{"compound": "InTe", "space_group": "Fm-3m", "system": "at 2 GPa", "method": "GGA-PBEsol", "density of states within about 0.2 eV of the Fermi energy [states/eV per atom]": 0.470}
{"compound": "PtTi2ZrSi4", "space_group": "Pm", "method": "PET-OMat-S (machine-learned potential)", "bulk modulus B0 [GPa]": 119}
{"compound": "RuLaCa2O6", "space_group": "R-3", "method": "SevenNet-l3i5 (machine-learned potential)", "ΔEf [eV/atom]": -2.37}
{"compound": "CdSe", "system": "atomically thin sheet", "method": "PW91", "EA [eV]": 4.64}
{"compound": "V2Cr2TaN5", "space_group": "R3m", "system": "external pressure of 4 GPa", "method": "GGA-PBE", "remark": "doubtful", "total magnetic moment per atom [μ_B/atom]": 0.40}
{"compound": "VNbO4", "space_group": "Pmn21", "system": "+0.75% [010] uniaxial strain", "method": "GGA-PBEsol", "largest Nb–ligand distance in the first coordination shell [angstrom]": 2.164, "mean transverse strain ε_trans [%]": -0.303}
{"compound": "ordered Sn0.5Ge0.5Se0.75Te0.25", "space_group": "Pm", "system": "(001)-plane biaxial strain: +0.75%", "method": "rev-vdW-DF2", "lattice parameter along the a axis [angstrom]": 4.667, "lattice constant b [angstrom]": 4.117, "length of lattice vector c [angstrom]": 11.36, "density [g/cm3]": 5.682, "average nearest-neighbour interatomic distance [angstrom]": 2.689, "minimum distance from Ge to its nearest neighbors [angstrom]": 2.587}
{"compound": "Ru3Re", "space_group": "P63/mmc", "system": "(10-10)-plane biaxial strain: +2.25%", "method": "PET-OMAD-S (machine-learned potential)", "average volume per atom [Å³ per atom]": 14.0}
{"compound": "Sn4Pt", "space_group": "Ccce", "system": "+3% [001] uniaxial strain", "method": "r²SCAN", "remark": "doubtful: the k-mesh, or the interpolation on it, may be too coarse", "lattice parameter along the a axis [angstrom]": 6.418, "length of lattice vector c [angstrom]": 6.652, "observed": "Sn4Pt (orthorhombic Sn4Pt type, Ccce): a = 6.421, b = 11.359, c = 6.377 Å (single crystal, 300 K, Ccca setting, single-crystal X-ray diffraction, on the paper's own axes)"}
{"compound": "ordered Hf0.75Ti0.25N", "space_group": "Pm-3m", "method": "GGA-PBEsol", "density of states within about 0.2 eV of the Fermi energy [states/eV per atom]": 0.359}
{"compound": "Rb3NiV2O8", "space_group": "P-3m1", "method": "PBE+U", "maximum site-projected spin moment [μB]": 1.810}
{"compound": "Al2GaP2N", "space_group": "Imm2", "method": "PBE+D3(BJ)", "conduction-band effective mass [m₀]": 0.22}